Simulation summary

compound; space group; theory; remark; calculated band gap [eV]; measured
RbNaCu2O4; Cmmm; HSE06 hybrid DFT; -; 2.7; -
Tl3Cl5; P-42m, no. 111; HSE06 hybrid DFT; -; 2.5; -
RuMnO4; I4_1md, no. 109; r2SCAN meta-GGA; -; 0.0; -
beta-GaLiO2; -; an optimally tuned hybrid with spin-orbit coupling; -; 6.5; band gap = 5.6 eV (orthorhombic)
Ca2SiP4; I-42d; GW (G0W0@r2SCAN); -; 1.6; -
AlNiSc; Pnma, no. 62; DFT (PBE); -; 0.0; -
LaPtSi2; Cmcm; r2SCAN meta-GGA; -; 0.0; -
BaCs2Br4; I-42d, no. 122; r2SCAN+rVV10; -; 4.9; -
CrY2O6; Ccce, no. 68; HSE06 hybrid DFT; -; 2.8; -
Cu2S; C2/c; HSE06 hybrid DFT; -; 0.7; Cu2S (P21/c): band gap = 1.2 eV (indirect)
Sc2TlAsSe2; P-3m1, no. 164; HSE06 hybrid DFT; -; 0.3; -
(CH4O)(Cl2); P2_1, no. 4; r2SCAN+D4; -; 3.2; -
Al4Pt2Ir2Sm3; Immm, no. 71; DFT (PBE); 4f levels left out; 0.0; -
LuLaO3; P2_1/m, no. 11; HSE06 hybrid DFT; -; 5.5; LuLaO3 (Pnma): optical gap = 5.6 eV (at an unstated temperature, on a single crystal)
BaAu2F4; P4/mmm; HSE06 hybrid DFT; -; 2.2; -
CoLi2O3; Fddd, no. 70; HSE06 hybrid DFT; -; 2.7; -